Simulation summary

Crystal  Symmetry  System  Method  Remark  Result  experiment
F2KPPb2  P-6m2  P = 2 GPa  GGA-PBEsol  -  volume 21.1 Å³ per atom  -
h-BN  P63/mmc  +2% uniaxial strain along [1-100], other dimensions held  vdW-DF-cx  doubtful  hole mass (harmonic mean over directions) 0.931 m_e  -
Ni2OsSi  Fm-3m  fixed MnNi2Si cell  r2SCAN meta-GGA  -  calculated band gap 0.00 eV  -
Ga3In5Te8  C2  -  PET-OMAD-S (machine-learned potential)  -  bulk modulus 24 GPa  -
NbP3Ta2  P-6m2  -  GGA-PBE  -  density 9.483 g/cm³; mean distance to the nearest neighbour 2.543 Å; lattice constant a 3.325 Å; lattice constant c 10.02 Å; mean distance from the P site to its 6 nearest neighbours 2.544 Å  -
AsRu2Si  Fm-3m  -  r2SCAN meta-GGA  -  formation energy -0.19 eV per atom  -
AuCu3  R-3m  -  r2SCAN meta-GGA  -  density of states within about 0.2 eV of the Fermi level 0.285 states/eV per atom; mean Fermi velocity 11.22 10⁵ m/s  -
CdMgTe2  P-4m2  +1.2% strain applied along the [001] axis  PBE0@PBE  -  calculated band gap 2.92 eV  -
V13Ni3  P4/mmm  -  MACE-MPA-0 (machine-learned potential)  without LO-TO splitting  highest zone-center phonon frequency 269 cm⁻¹  -
BiF4Na  R-3m  -  r2SCAN meta-GGA  -  formation energy -2.71 eV per atom  -
zinc-blende SiGe  F-43m  +1.6% biaxial strain in the (001) plane  GW (G0W0 from PBE)  -  calculated smallest direct gap 2.224 eV  -
O4TiW  C2/m  -1.5% equibiaxial strain in (001)  GGA-PBE  -  volume 11.6 Å³ per atom  -
N8SiZr5  F-43m  -  PET-OMAD-S (machine-learned potential)  -  formation energy -1.49 eV per atom  -
8H-CSi  P63mc  +0.5% strain applied along the [1-100] axis  GGA-PBE  -  volume 10.5 Å³ per atom  unstrained CSi (8-layer polytype, P63mc): volume = 10.34 Å³/atom (diffraction)
Mo2NbNi  Fm-3m  -  r2SCAN meta-GGA  doubtful  mean Fermi velocity 2.270 10⁵ m/s  -
CMn3Zn  Pm-3m  ferromagnetic configuration  GGA-PBE  -  density of states within about 0.4 eV of the Fermi level 0.879 states/eV per atom; spin polarisation near the Fermi level -22.70 %; largest spin moment on one atom 1.916 μB  CMn3Zn (cubic, Pm-3m): ordered moment = 1.6 μB (for Mn, ferromagnetic cubic phase, between 233 K and 380 K)
Ir7Ge2Si2  P3m1  -  DFT-LDA  -  formation energy -0.13 eV per atom  -
GaInN10Sc8  P-1  -  GGA-PBE  -  volume 11.5 Å³ per atom  -
CrLi4O6V  C2/c  -  PBE+U  -  formation energy -2.41 eV per atom  -
SeTeZn2  P3m1  -1.5% equibiaxial strain in (11-20)  r2SCAN meta-GGA  -  volume 24.9 Å³ per atom  -
β-N4Si3  P63/m  initial structure: P63  PBE+D3(BJ)  -  formation energy -1.22 eV per atom  formation enthalpy = -828 kJ/mol, or -1.226 eV/atom (powder, 298.15 K, fluorine combustion calorimetry)
Ba2O6TiZr  Amm2  shear strain of +2.25% between the [010] and [100] directions  DFT-LDA  -  calculated band gap 2.62 eV  unstrained Ba2O6TiZr (alloy, Pm-3m): band gap = 3.3 eV (diffuse reflectance)
HfNiSi4  R-3m  -  MACE-MPA-0 (machine-learned potential)  -  lowest optical phonon at the zone centre (negative if imaginary) 96.21 cm⁻¹  -
MnNbSi2  P21  -  AM05  -  net magnetic moment 0.21 μB per atom  -